According to PBEsol, AlBNAs [R3m] (-2% uniaxial deformation along [0001]) has a mean atomic volume of 12.2 Å3/atom.

At the LDA level, NaCl-type SrSe shows a mean atomic volume of 28.9 Å3/atom. In experiments on SrSe (Fm-3m), the volume is 30.23 Å³/atom (diffraction).

According to PET-OMAD-S+D3(BJ) (machine-learned potential), InAl2AsSb2 [I-4m2] has a mean atomic volume of 27.6 Å3/atom.

According to PBE+D3(BJ), AlBN2 [P-4m2] has a mean atomic volume of 8.0 Å3/atom.

At the r²SCAN level, LaAl2As2 [P-3m1] shows a mean atomic volume of 22.7 Å3/atom.

According to r²SCAN, rock salt CsF ((001)-plane biaxial strain: -3%) has a mean atomic volume of 26.0 Å3/atom. In experiments on unstrained CsF (Fm-3m), the volume is 27.11 Å³/atom (diffraction).

At the r²SCAN level, rock salt YS ((001)-plane biaxial strain: -1.6%) shows a mean atomic volume of 20.5 Å3/atom. Measurements on unstrained YS (Fm-3m) find a volume of 20.65 Å³/atom (diffraction).

At the GFN1-xTB (tight binding) level, InN (P = 10 GPa) shows a mean atomic volume of 15.7 Å3/atom. As measured, InN (P63mc) at ambient pressure has a volume of 15.39 Å³/atom (diffraction).

According to PBEsol, L12 Pt3Cu has a mean atomic volume of 14.2 Å3/atom.

According to PBEsol, VTiSi4 [F222] has a mean atomic volume of 13.1 Å3/atom.

At the BLYP level, CdTe shows a mean atomic volume of 37.7 Å3/atom. Experiment gives it a volume of 34.01 Å³/atom (diffraction).

At the PBEsol level, cubic CdSe [F-43m] shows a mean atomic volume of 28.2 Å3/atom. As measured, CdSe (P63mc) has a volume of 28.05 Å³/atom (diffraction).

According to r²SCAN, TiMo2CN2 [P-6m2] has a mean atomic volume of 10.0 Å3/atom.

According to Stillinger-Weber (force field), hexagonal ZnSe (P = 0.5 GPa) has a mean atomic volume of 22.6 Å3/atom. In experiments on ZnSe (P63mc) at ambient pressure, the volume is 22.39 Å³/atom (diffraction).

According to r²SCAN, Pd [Fm-3m] (+1.5% biaxial strain in the (001) plane) has a mean atomic volume of 15.0 Å3/atom. When unstrained Pd (Fm-3m) is measured, the volume is 14.75 Å³/atom (diffraction).

At the PBE level, monoclinic LaNbO4 shows a mean atomic volume of 14.4 Å3/atom. Experimentally, it has a volume of 13.95 Å³/atom (diffraction).